Computed values

When Mn2Ge (P63/mmc, #194) is calculated with r2SCAN, the lattice parameter a is 4.246 Å, the cell length c is 5.284 Å, the ρ is 7.346 g/cm3, the average nearest-neighbor distance ⟨d_NN⟩ is 2.515 Å, the minimum first-shell distance around Ge is 2.452 Å and the distance from Ge to its farthest first-shell neighbor is 2.785 Å. We ran HSE06 on In4AlP3Sb2 (Imm2) (at 4 GPa) and found that its lattice parameter a is 4.200 Å, its lattice parameter b is 4.228 Å, its cell length c is 29.76 Å, its ρ is 5.170 g/cm3, its average nearest-neighbor distance ⟨d_NN⟩ is 2.550 Å and its minimum first-shell distance around Sb is 2.594 Å. When ordered In0.5Ga0.5Te (P3m1, #156) (+1.2% biaxial strain in the (0001) plane) is calculated with r2SCAN+D3(BJ), the lattice parameter a is 4.239 Å, the cell length c is 17.27 Å, the ρ is 5.434 g/cm3, the average nearest-neighbor distance ⟨d_NN⟩ is 2.691 Å, the minimum first-shell distance around Te is 2.720 Å and the distance from Te to its farthest first-shell neighbor is 2.825 Å. We ran r2SCAN on Ag5In (P-62m) and found that its lattice parameter a is 5.080 Å, its cell length c is 4.820 Å, its ρ is 10.09 g/cm3 and its average nearest-neighbor distance ⟨d_NN⟩ is 2.928 Å. Experimentally, unstrained TiCu (B11, P4/nmm) has a = 3.12, c = 5.92 Å. Experimentally, unstrained TiCu (amorphous) has a density of 6.25 g/cm³. We ran r2SCAN on B11 TiCu (+1.5% biaxial strain in the (110) plane) and found that its lattice parameter a is 3.108 Å, its cell length c is 5.950 Å, its ρ is 6.440 g/cm3, its average nearest-neighbor distance ⟨d_NN⟩ is 2.570 Å, its minimum first-shell distance around Cu is 2.524 Å and its distance from Cu to its farthest first-shell neighbor is 2.753 Å. When Cs2GeCl5Br (I4mm, #107) (+1.6% uniaxial strain along [110]) is calculated with HSE06, the lattice parameter a is 7.580 Å, the cell length c is 10.43 Å, the ρ is 3.301 g/cm3, the average nearest-neighbor distance ⟨d_NN⟩ is 2.643 Å, the minimum first-shell distance around Br is 2.484 Å and the distance from Br to its farthest first-shell neighbor is 2.484 Å. We ran r2SCAN on Ga2Al3As4Sb (R3m, #160) and found that its lattice parameter a is 4.082 Å, its cell length c is 50.09 Å, its ρ is 4.424 g/cm3 and its average nearest-neighbor distance ⟨d_NN⟩ is 2.474 Å. When MgPd5 (Cmmm, #65) (at 1.5 GPa) is calculated with r2SCAN, the lattice parameter a is 3.849 Å, the lattice parameter b is 11.83 Å, the cell length c is 3.931 Å, the ρ is 10.33 g/cm3, the average nearest-neighbor distance ⟨d_NN⟩ is 2.749 Å and the minimum first-shell distance around Pd is 2.747 Å. When BaCrF6 (R-3m) is measured, a = 7.328, c = 7.137 Å (diffraction). We ran r2SCAN on BaCrF6 (R-3m) and found that its lattice parameter a is 7.354 Å, its cell length c is 7.103 Å, its ρ is 4.542 g/cm3, its average nearest-neighbor distance ⟨d_NN⟩ is 1.945 Å, its minimum first-shell distance around F is 1.826 Å and its distance from F to its farthest first-shell neighbor is 1.826 Å. When Hf2RhCu3 (P4mm) (at 16 GPa) is calculated with r2SCAN, the lattice parameter a is 3.217 Å, the cell length c is 8.106 Å, the ρ is 12.88 g/cm3, the average nearest-neighbor distance ⟨d_NN⟩ is 2.606 Å, the minimum first-shell distance around Cu is 2.564 Å and the distance from Cu to its farthest first-shell neighbor is 2.829 Å. We ran r2SCAN on InGa6P7 (R3m, #160) and found that its lattice parameter a is 3.898 Å, its cell length c is 67.05 Å, its ρ is 4.235 g/cm3 and its average nearest-neighbor distance ⟨d_NN⟩ is 2.369 Å. We ran r2SCAN on CaGa3Al (I4mm, #107) (at 2 GPa) and found that its lattice parameter a is 4.295 Å, its cell length c is 10.62 Å, its ρ is 4.683 g/cm3, its average nearest-neighbor distance ⟨d_NN⟩ is 2.659 Å, its minimum first-shell distance around Ga is 2.454 Å and its distance from Ga to its farthest first-shell neighbor is 2.585 Å. When SrCaBi4O8 (Cm) (+2.4% biaxial strain in the (100) plane) is calculated with r2SCAN+D3(BJ), the lattice parameter a is 18.96 Å, the lattice parameter b is 4.387 Å, the cell length c is 6.104 Å, the ρ is 7.176 g/cm3, the average nearest-neighbor distance ⟨d_NN⟩ is 2.107 Å and the minimum first-shell distance around O is 2.004 Å. We ran r2SCAN+D3(BJ) on MgAl2Se4 (P-42m, #111) and found that its lattice parameter a is 5.432 Å, its cell length c is 5.866 Å, its ρ is 3.781 g/cm3, its average nearest-neighbor distance ⟨d_NN⟩ is 2.423 Å and its shortest Al–X distance (X any atom) is 2.402 Å. We ran r2SCAN on Rh3Zn2Sb (P-3m1, #164) (+2% uniaxial strain along [11-20]) and found that its lattice parameter a is 4.337 Å, its cell length c is 5.306 Å, its ρ is 10.63 g/cm3, its average nearest-neighbor distance ⟨d_NN⟩ is 2.584 Å, its minimum first-shell distance around Sb is 2.635 Å and its distance from Sb to its farthest first-shell neighbor is 2.668 Å. We ran r2SCAN on Y3AlN (Pm-3m, #221) (+1.6% biaxial strain in the (111) plane) and found that its lattice parameter a is 4.808 Å, its ρ is 4.599 g/cm3, its average nearest-neighbor distance ⟨d_NN⟩ is 2.598 Å, its minimum first-shell distance around N is 2.404 Å, its distance from N to its farthest first-shell neighbor is 2.404 Å and its lattice strain Δd/d_0 of the (111) planes is -0.770 %. We ran r2SCAN on B2AsSb (R3m) (-3% uniaxial strain along [1-100]) and found that its lattice parameter a is 3.484 Å, its cell length c is 17.51 Å, its ρ is 5.804 g/cm3, its average nearest-neighbor distance ⟨d_NN⟩ is 2.101 Å, its minimum first-shell distance around As is 2.055 Å and its distance from As to its farthest first-shell neighbor is 2.150 Å. When TaIrRhZn (I-4m2) is calculated with r2SCAN, the lattice parameter a is 4.102 Å, the cell length c is 6.973 Å, the ρ is 15.32 g/cm3 and the average nearest-neighbor distance ⟨d_NN⟩ is 2.692 Å. We ran r2SCAN on Hg2Zn3S2Te3 (Imm2) (-2% uniaxial strain along [100]) and found that its lattice parameter a is 4.142 Å, its lattice parameter b is 4.264 Å, its cell length c is 30.60 Å, its ρ is 6.417 g/cm3, its average nearest-neighbor distance ⟨d_NN⟩ is 2.546 Å and its minimum first-shell distance around Te is 2.609 Å. When ordered In0.2Al0.8N (I-4, #82) is calculated with r2SCAN, the lattice parameter a is 7.079 Å, the cell length c is 4.500 Å, the ρ is 4.311 g/cm3 and the average nearest-neighbor distance ⟨d_NN⟩ is 1.916 Å. We ran r2SCAN on ordered Mg0.4Cd0.6S (R-3m, #166) and found that its lattice parameter a is 3.790 Å, its cell length c is 46.47 Å, its ρ is 4.707 g/cm3 and its average nearest-neighbor distance ⟨d_NN⟩ is 2.663 Å. We ran r2SCAN on ZnHgTi2O6 (R3, #146) and found that its lattice parameter a is 5.204 Å, its cell length c is 14.34 Å, its ρ is 6.778 g/cm3, its average nearest-neighbor distance ⟨d_NN⟩ is 1.935 Å, its minimum first-shell distance around Ti is 1.880 Å and its distance from Ti to its farthest first-shell neighbor is 2.090 Å. We ran PBEsol on Ti2Si2O7 (C2/m) and found that its lattice parameter a is 6.303 Å, its lattice parameter b is 8.040 Å, its cell length c is 4.834 Å, its ρ is 3.651 g/cm3, its average nearest-neighbor distance ⟨d_NN⟩ is 1.698 Å and its interaxial angle β in the conventional cell is 101.5 deg. We ran r2SCAN on monoclinic Ba2BiTaO6 and found that its lattice parameter a is 10.46 Å, its lattice parameter b is 6.046 Å, its cell length c is 6.110 Å, its ρ is 8.008 g/cm3, its average nearest-neighbor distance ⟨d_NN⟩ is 2.171 Å and its interaxial angle β in the conventional cell is 125.3 deg. When TiFe5 (Cmmm, #65) is calculated with r2SCAN (remark: doubtful), the lattice parameter a is 4.099 Å, the lattice parameter b is 8.826 Å, the cell length c is 4.036 Å, the ρ is 7.439 g/cm3, the average nearest-neighbor distance ⟨d_NN⟩ is 2.476 Å and the average distance between Ti and its 8 nearest neighbours is 2.532 Å. When Hf4Nb4ZnIn (Cmmm, #65) is calculated with r2SCAN, the lattice parameter a is 4.800 Å, the lattice parameter b is 17.01 Å, the cell length c is 4.799 Å, the ρ is 10.73 g/cm3 and the average nearest-neighbor distance ⟨d_NN⟩ is 2.908 Å. We ran r2SCAN on ThTl2F6 (P-62m) and found that its lattice parameter a is 6.870 Å, its cell length c is 3.842 Å, its ρ is 7.981 g/cm3, its average nearest-neighbor distance ⟨d_NN⟩ is 2.444 Å and its average distance between Tl and its 9 nearest neighbours is 2.916 Å. When ZrAuIn (F-43m, #216) is calculated with r2SCAN, the lattice parameter a is 6.468 Å, the ρ is 9.895 g/cm3 and the average nearest-neighbor distance ⟨d_NN⟩ is 2.801 Å. Measurements on Cr2Al (I4/mmm) find a = 3.005, c = 8.648 Å (C11b) and a density of 5.633 g/cm³ (X-ray). We ran r2SCAN on C11b Cr2Al and found that its lattice parameter a is 2.929 Å, its cell length c is 8.638 Å, its ρ is 5.869 g/cm3, its average nearest-neighbor distance ⟨d_NN⟩ is 2.443 Å, its minimum first-shell distance around Al is 2.616 Å and its distance from Al to its farthest first-shell neighbor is 2.929 Å. We ran r2SCAN+D3(BJ) on Au2SiTe3 (Cmc21, #36) and found that its lattice parameter a is 12.30 Å, its lattice parameter b is 8.533 Å, its cell length c is 6.879 Å, its ρ is 7.403 g/cm3 and its average nearest-neighbor distance ⟨d_NN⟩ is 2.544 Å. When Cd4SSeTe2 (P3m1, #156) is calculated with r2SCAN, the lattice parameter a is 4.444 Å, the cell length c is 14.51 Å, the ρ is 5.459 g/cm3 and the average nearest-neighbor distance ⟨d_NN⟩ is 2.682 Å. We ran HSE06 on Mg2Zn2S3Se (P3m1, #156) and found that its lattice parameter a is 3.980 Å, its cell length c is 12.93 Å, its ρ is 3.319 g/cm3 and its average nearest-neighbor distance ⟨d_NN⟩ is 2.391 Å.